Computed values

MgZn3Te4 (Pmm2) by DD-PBE0 -> computed minimum direct band gap 2.282 eV; vs experimental value: MgZn3Te4 (alloy, F-43m): band gap 2.4 eV (UV-vis-NIR transmittance)
BaCdS2 (R-3m, #166) by rMS-RPBEl -> harmonic average of the effective mass of holes over crystal directions 1.049 mₑ
AgCu2Sn (Ama2, #40) by MS-B86bl (remark: doubtful: it includes the strain energy of another functional's geometry) -> ΔHf 0.02 eV/atom
Cs2PbClBr5 (I4mm) by DFT-PBEsol (remark: doubtful: the gap is so narrow that the bands may be inverted) -> me* 0.23 mₑ
ZrSn2Se6 (R-3) by HSE06+D3(BJ) (remark: doubtful) -> computed electronic band gap 0.56 eV
Hf2Ti4CN3 (C2, #5) by PET-OMat-S (machine-learned potential) -> ΔHf -1.40 eV/atom
Ti2NiB2 (P4/mbm) by DFT-r2SCAN -> ab-plane electron-phonon resistivity at 300 K 62.50 micro-ohm cm, c-axis electron-phonon resistivity at 300 K 33.32 micro-ohm cm, EPC constant λ 0.349, mean free path le of conduction electrons at 300 K 4.071 nm
Ba2Lu2O5 (P4/mmm, #123), (001) in-plane biaxial strain of -1.5% by DFT-r2SCAN -> lattice strain perpendicular to the (001) planes 1.460 %
CaPdAlSi2 (I-4m2, #119) by MS0 -> cell volume per atom 17.6 A^3/atom
Mn2CoGe (F-43m), +1.5% uniaxial strain along [001] by PBEsol+SOC (remark: doubtful) -> total magnetic moment per atom 0.74 μB/atom; vs experimental value: unstrained Mn2CoGe (F-43m): saturation moment per atom 0.7475 μB (polycrystal, 5 K, SQUID)
NiCu2Al (I4/mmm) by DFT-r2SCAN -> cell volume per atom 11.6 A^3/atom
TiWMo2Si8 (Pmmm, #47) by DFT-HSE06 -> cell volume per atom 13.4 A^3/atom
TaInO2 (R-3m, #166) by DFT-PBEsol -> frequency of the lowest Γ-point optical mode (negative values denote imaginary frequencies) 37.05 cm⁻¹
Pt4CuAl3 (P4/mmm) by DFT-r2SCAN -> DOS within ~0.2 eV of EF 0.249 states/eV per atom
NbTaMo4 (Cmm2) by optB88-vdW -> DOS within ~0.2 eV of EF 0.565 states/eV per atom
ordered Mg0.5Zn0.5O (Pmmn, #59), +3% biaxial (100) strain at constant perpendicular cell length by rigid-ion Morse (force field) -> E(ε) − E(0) 20.42 meV per atom, half-trace of the in-plane stress tensor (compression negative) 10.88 GPa
HfSn2SiO8 (I-4m2, #119) by PET-OMat-S (machine-learned potential) -> C44 34.67 GPa, Poisson's ratio (Voigt–Reuss–Hill average) 0.355, isotropic aggregate VP 6.160 km/s, transverse elastic wave velocity in the polycrystal 2.923 km/s, Debye temperature from elastic constants 424.2 K
BaMg3SnN4 (Cm, #8) by DFT-r2SCAN -> cell volume per atom 14.7 A^3/atom
Ta2CrRh9 (P-3m1) by DFT-PBEsol -> total magnetic moment per atom 0.08 μB/atom
Tl3TaTe4 (I-43m) by DFT-PBEsol -> ΔHf -0.20 eV/atom
Zn2Si (Fm-3m, #225), (001) in-plane biaxial strain of -2% by HSE12s -> cell volume per atom 17.0 A^3/atom
In2Al5N4As3 (R3m, #160) by DFT-HSE06 -> DOS within ~0.4 eV of EF 0.158 states/eV per atom
CsVS2 (C2/c, #15), constrained to the CsVSe2 lattice by DFT-r2SCAN -> frequency of the lowest Γ-point optical mode (negative values denote imaginary frequencies) 24.72 cm⁻¹
Nb2Al3 (Fdd2) by PBEsol+DMFT -> largest persistent d-electron local moment in the paramagnet 0.151 μB, largest instantaneous d-shell moment m_inst 1.758 μB, quasiparticle mass renormalisation 1.113